rock-salt AgF (space group Fm-3m)
functional: B3LYP
average volume per atom: 16 Å³/atom
measured: volume 14.89 Å³/atom (diffraction)

Mn2Al3Si3O11(OH)3 (space group P21/m)
functional: r2SCANh
μ_spin(Mn): 4.28 μ_B

Co2TiGa (space group Fm-3m)
functional: RPBE
average volume per atom: 13 Å³/atom
measured: volume 12.47 Å³/atom (diffraction)

Mn15Si26 (space group I-42d)
functional: DFT-PBE
a: 5.491 Å
cell length c: 65.028 Å
measured: a = 5.531, c = 65.311 Å (tetragonal)

ferroelectric LiTaO3
functional: r2SCAN+D4
longitudinal wave velocity v_l: 5.91 km/s
shear wave velocity: 3.55 km/s
Debye characteristic temperature: 534 K
measured: longitudinal speed of sound 6.2 km/s (single crystal), transverse speed of sound 3.514 km/s (trigonal, 298 K, Hill average of single-crystal elastic constants), Debye temperature 452 K (single crystal, diffraction)

CrB-type ScSi
functional: DFT-HSE06
ΔH_f: -0.9 eV/atom

α-FeP4
functional: MS2
computed E_g (direct): 1.62 eV
measured: band gap 0.32 eV (monoclinic, 300 K, thermal gap, twice the resistivity activation energy, resistivity vs temperature)

half-Heusler LuPtBi
functional: BLYP
a: 6.799 Å
measured: a = 6.586 Å (295 K, powder X-ray diffraction refinement)